Computed values

Task: estimate the r2SCAN+U result for cubic Ba3Mn2O5 [I213, #199].
Answer: max. atomic moment 3.78 Bohr magnetons, J_s 0.00 T and energetic preference for ferromagnetism over the lowest-lying alternative ordering -75 meV per magnetic atom

Task: estimate the G0W0@r2SCAN result for tetragonal lanthanum oxyfluoride (start: r²SCAN).
Answer: lowest direct r2SCAN+G0W0 bandgap 7.86 eV and G₀W₀/r²SCAN gap difference E_g(direct) − E_g(fundamental) 0.36 eV

Task: estimate the r2SCAN result for monoclinic InAlSnCl6 [Pc, #7].
Answer: volumetric mass density 2.62 g/cm^3, ΔE vs. competing phases 24 meV per atom and energy of cohesion 3.30 eV/atom

Q: What does r2SCAN give for cubic CuRuO3 [Im-3, #204]?
A: The volumetric mass density is 7.05 g/cm^3, the ΔE vs. competing phases is 91 meV per atom, the energy of cohesion is 4.67 eV/atom and the Fermi-level density of states is 0.25 per eV per atom.

Task: estimate the r2SCAN+D4 result for triclinic ordered Hg0.75Zn0.25Cl [P-1, #2].
Answer: ΔE_f -0.88 eV/atom

Task: estimate the r2SCANh result for rhombohedral Ra2AcSbO6 [R-3, #148].
Answer: ΔE_f -2.77 eV/atom

Task: estimate the PBE result for Cr6GeSe [Pm-3].
Answer: magnetic moment per atom 0.00 μB/atom

Task: estimate the r2SCAN result for monoclinic sodium orthoantimonate [P2/c, #13].
Answer: volumetric mass density 4.36 g/cm^3, ΔE vs. competing phases -101 meV per atom and energy of cohesion 3.97 eV/atom

Q: What does r2SCAN give for rhombohedral Li6SrON2 [R3m, #160]?
A: The magnetic moment per atom is 0.00 μB/atom.

Task: estimate the r2SCAN+D4 result for chalcopyrite silver gallium selenide [I-42d, #122].
Answer: ΔE for Se(s) release 0.73 eV/atom

Q: What does r2SCAN give for Ca2Sn2P3 [R-3m]?
A: The ΔE_f is -0.74 eV/atom.

Task: estimate the r2SCAN result for La2MnGaO6 [I4/mmm].
Answer: max. atomic moment 3.20 Bohr magnetons, J_s 0.39 T, absolute value of the spin polarization at E_F 100 % and energetic preference for ferromagnetism over the lowest-lying alternative ordering 13.9 meV per magnetic atom

Task: estimate the HSE06 result for alpha-LiFeO2-type lithium indium oxide.
Answer: theoretical minimum vertical gap between the valence and conduction bands 4.17 eV

Task: estimate the r2SCAN+U result for Mo2BrF5 [I41md].
Answer: volumetric mass density 3.34 g/cm^3 and ΔE vs. competing phases 52 meV per atom

Q: What does r2SCAN give for orthorhombic NiCoVSe4 [Imma, #74]?
A: The volumetric mass density is 5.93 g/cm^3, the ΔE vs. competing phases is 60 meV per atom, the energy of cohesion is 3.99 eV/atom and the Fermi-level density of states is 0.37 per eV per atom.

Q: What does r2SCAN+rVV10, under hydrostatic pressure give for orthorhombic SrCa2Cl6 [Immm, #71]?
A: The B (hydrostatic compression) is 43 GPa.

Task: estimate the r2SCAN result for TlCu2F5 [C2/c].
Answer: volume 14.5 Å^3/atom

Q: What does HSE06 give for NaIn3Se4 [I422]?
A: The theoretical minimum vertical gap between the valence and conduction bands is 2.31 eV.

Q: What does PBE give for orthorhombic Mo2IrB2 [Pnnm, #58]?
A: The ΔE_f is -0.42 eV/atom.

Task: estimate the r2SCAN+D4 result for Bi3AlO6 [R3].
Answer: ΔE_f -1.69 eV/atom

Q: What does HSE06 give for orthorhombic CaZnGe [Pnma, #62]?
A: The theoretical energy gap is 0.00 eV.

Task: estimate the PBE result for tetragonal rubidium hexafluoroniobate [P42/mmc, #131].
Answer: magnetic moment per atom 0.00 μB/atom

Task: estimate the r2SCANh result for LaCuOS [P4/nmm].
Answer: theoretical energy gap 2.72 eV
When LaCuOS (P4/nmm) is measured, the band gap is 3.14 eV (tetragonal layered LaCuOS-type, powder, optical absorption edge).

Task: estimate the PBE result for monoclinic Zr2V3N3 [C2, #5].
Answer: bulk modulus B_0 230 GPa

Task: estimate the PBE result for tetragonal Mn4Mo3O13 [I-42m, #121].
Answer: volumetric mass density 3.58 g/cm^3, ΔE vs. competing phases 54 meV per atom and energy of cohesion 5.51 eV/atom

Task: estimate the r2SCAN result for cubic TmPt4Hg [F-43m, #216].
Answer: ΔE_f -0.81 eV/atom

Task: estimate the r2SCAN+rVV10 result for TlCu2S2 [I4/mmm].
Answer: volume 18.7 Å^3/atom
Measurements on it find a volume of 19.09 Å³/atom (diffraction).

Q: What does PBE give for tetragonal LaCrAs2 [P4/nmm, #129]?
A: The max. atomic moment is 2.78 Bohr magnetons, the J_s is 0.00 T, the absolute value of the spin polarization at E_F is 0.0 % and the energetic preference for ferromagnetism over the lowest-lying alternative ordering is -286 meV per magnetic atom.

Q: What does r2SCAN+rVV10 give for orthorhombic ZrSnSeS2 [Pnma, #62]?
A: The ΔE_f is -1.26 eV/atom.

Q: What does r2SCAN+U give for orthorhombic Mg3VO4 [Cmmm, #65]?
A: The volume is 9.5 Å^3/atom.

Q: What does r2SCAN give for Li8Tc6O25 [P1]?
A: The volume is 12.4 Å^3/atom.

Task: estimate the HSE06 result for orthorhombic Lu2BiO3F3 [Imm2, #44].
Answer: ΔE_f -3.14 eV/atom